Calculated properties

* CuNi3Sn2Bi (Cm), -2% uniaxial strain along [001]: GGA-PBE volume 18 Å³ per atom
* iron(II) sulfide (Fm-3m): PBE+D2 (remark: not the ground state) volume 14 Å³ per atom [measured: FeS (P-62c): volume 15.08 Å³/atom (294 K, diffraction)]
* hafnium tantalum molybdenum carbide HfTa₂Mo₂C₅ (C2/m): GGA-PBE volume 11 Å³ per atom
* samarium yttrium iron carbide Sm₂Y₆Fe₅C₁₂ (C2/m): GGA-PBE volume 15 Å³ per atom
* ordered Ge₀.₇₅Sn₀.₂₅ (P-4m2): DFT-LDA volume 25 Å³ per atom
* ordered HgS₀.₅Se₀.₅ (P3m1): SevenNet-0 (machine-learned potential) volume 29 Å³ per atom
* omega-phase titanium: GGA-PBE volume 17 Å³ per atom [measured: Ti (P63/mmc): volume 17.64 Å³/atom (diffraction)]
* Ni-Ru compound NiRu₂ (P-3m1): DFT-LDA volume 12 Å³ per atom